Simulation summary

Formula  Symmetry  System  Theory  Result  measured
Cu2InSb  No. 166  -  GGA-PBEsol  calculated band gap 0.00 eV  -
InN6Sc2Y3  No. 12  uniaxial strain ∥ [010]: +1.2%  GGA-PBEsol  lowest optical phonon at the zone centre (negative if imaginary) -79.77 cm⁻¹  -
HfPdRhSn  No. 216  -  SevenNet-0 (machine-learned potential)  formation energy -0.74 eV/atom  -
rhombohedral Sb2Te3  No. 166  under uniaxial strain of +1.6% in the [1-100] direction, other dimensions fixed  r2SCAN+rVV10  calculated band gap 0.24 eV  unstrained Sb2Te3 (R-3m): band gap = 0.3 eV (300 K)
Ge2SiSn  No. 25  -  SevenNet-l3i5 (machine-learned potential)  highest zone-centre vibration of the computed cell 338.7 cm⁻¹  -
AlO4W  No. 65  uniaxial strain ∥ [001]: -4.5%  HSE  lowest optical phonon at the zone centre (negative if imaginary) 158.1 cm⁻¹  -
Al2O3  No. 194  at p = 4 GPa  PET-OMat-S (machine-learned potential)  volume 9.1 Å³/atom  Al2O3 (R-3c) at ambient pressure: volume = 8.50 Å³/atom (diffraction)
PtTi2  No. 139  -  BEEF-vdW  volume 16.2 Å³/atom  -